Computed values

compound	symmetry	system	functional	remark	result	measured
BaPdS2	No. 74	-	PBE	doubtful: it includes the strain energy of another functional's geometry	E_form -1.1 eV/atom	-
platinum	-	-	PBE	doubtful	second-order elastic constant C11 302.0 GPa; second-order elastic constant C12 217.9 GPa; ν_H 0.398; longitudinal wave velocity of the polycrystalline aggregate 3.916 km/s	C11 = 346.7 GPa (single crystal, 300 K), C12 = 251 GPa (cubic, single crystal, 298 K), Poisson's ratio = 0.38 (293 K), longitudinal speed of sound = 3.96 km/s (polycrystal, 293 K)
Au2Ga2SeTe3	No. 25	at 4.5 GPa	r2SCAN	-	lattice parameter along the a axis 3.956 Å; lattice parameter b 5.623 Å; unit-cell parameter c 7.945 Å; density 9.350 g/cc; mean distance to the closest neighbouring atom 2.754 Å; mean Au-site bond distance (CN = 6) 2.832 Å	-
Li2SnN2	P-3m1	+0.5% uniaxial strain along [0001]	PBE+D3	-	theoretical VBM–CBM gap 1.7 eV	-
gamma′-Cu3Al	-	-3% biaxial strain in the (001) plane	EAM (force field)	doubtful: it relaxed to a cell whose proportions differ from the given one's by over 8%	strain energy E_s 19.83 meV per atom; average in-plane stress (tensile positive) -9.076 GPa	-
PtCo3SiGe3	No. 6	-	vdW-DF2	-	E_form -0.1 eV/atom	-
CoFeN2	No. 115	+1.6% biaxial strain in the (001) plane	PBE	-	cell volume per atom 10 Å^3/atom	-
MnFeNi6	Fm-3m	-	PBEsol	-	E_form -0.1 eV/atom	-
ScBN2	No. 156	-	HSE06	-	theoretical direct gap E_g,dir 3.184 eV	-
InBN2	P3m1	-	vdW-DF	-	cell volume per atom 11 Å^3/atom	-
manganese(II) iodide	No. 12	-	rev-vdW-DF2	-	hole eff. mass (directional harmonic avg.) 0.653 m_0; largest local spin magnetic moment μ_spin 4.295 Bohr magnetons	MnI2 (CdI2 type, P-3m1): ordered moment = 4.6 μB (for Mn, helimagnetic phase)
WPb2	No. 180	+1% biaxial strain in the (0001) plane	PBE	-	density of states within about 0.2 eV of the Fermi energy 0.596 states/eV per atom	-
Co4GeSi3	No. 6	-	PBE	-	near-E_F spin polarization -22.70 %; largest local spin magnetic moment μ_spin 0.339 Bohr magnetons	-
Mo4S7Se	No. 156	-1.5% biaxial strain in the (0001) plane	optB88-vdW	-	CBM effective mass 0.58 m_0	-
Si7C	No. 215	+3% uniaxial strain along [001], other dimensions held	PET-OMAD-S (machine-learned potential)	-	strain energy E_s 8.003 meV per atom; uniaxial stress (tension positive) 4.929 GPa	-
ZrTi2Ni9	No. 166	-	PBE	-	E_form -0.5 eV/atom	-
Sc3InN4	No. 12	-	PBE0	-	theoretical direct gap E_g,dir 3.142 eV	-
Ba2HfZrO6	No. 123	-1.5% uniaxial strain along [110], other dimensions held	WC	-	theoretical direct gap E_g,dir 3.399 eV	-
indium oxide	No. 166	-	PBEsol	-	density 3.315 g/cc; mean distance to the closest neighbouring atom 1.947 Å; lattice parameter along the a axis 6.740 Å; mean In-site bond distance (CN = 3) 1.947 Å	In2O3 (cubic, Ia-3): density = 7.117 g/cm³
Zr2SnSiO8	No. 47	-	r2SCAN	doubtful	E_form -2.9 eV/atom	-
Cd2ZnS2Se	No. 119	+0.5% biaxial strain in the (001) plane	PET-OMat-S (machine-learned potential)	-	strain energy E_s 0.222 meV per atom; average in-plane stress (tensile positive) 0.282 GPa	-
NaLiNb2O6	No. 146	+2% uniaxial strain along [0001]	PBE	-	theoretical direct gap E_g,dir 3.249 eV	-
Ge4Se3S	No. 7	-	PBE0@PBE	-	theoretical VBM–CBM gap 1.9 eV	GeS0.25Se0.75 (alloy, Pnma): band gap = 1.27 eV (nanostructure, diffuse reflectance)
IrCo5	No. 12	+1% uniaxial strain along [100]	PBEsol	-	cell volume per atom 11 Å^3/atom	-
Fe3IrPt3Ni	No. 10	-	PBEsol	-	E_form -0.1 eV/atom	-
RbKRe4As4	No. 12	+0.5% biaxial strain in the (010) plane	SevenNet-0 (machine-learned potential)	doubtful: it relaxed to a cell whose proportions differ from the given one's by over 8%	strain energy E_s 0.148 meV per atom; average in-plane stress (tensile positive) 0.161 GPa	-
GeTaCSn	No. 156	-	SevenNet-l3i5 (machine-learned potential)	doubtful: it relaxed to a cell whose proportions differ from the given one's by over 8%	E_form 0.4 eV/atom	-
zirconia	No. 137	-	AM05	-	cell volume per atom 11 Å^3/atom	volume = 11.16 Å³/atom (diffraction)
GaAlAs2	No. 6	-	r2SCAN	-	density 4.486 g/cc; mean distance to the closest neighbouring atom 2.455 Å	-
ZrPtS4	No. 10	-	PBE+D3(BJ)	-	CBM effective mass 0.42 m_0	-
Ta3W2C5	No. 166	-1.5% biaxial strain in the (0001) plane	r2SCAN	-	cell volume per atom 11 Å^3/atom	-
Ge2SiN4	No. 122	-	PET-OMAD-S+D3(BJ) (machine-learned potential)	-	cell volume per atom 11 Å^3/atom	-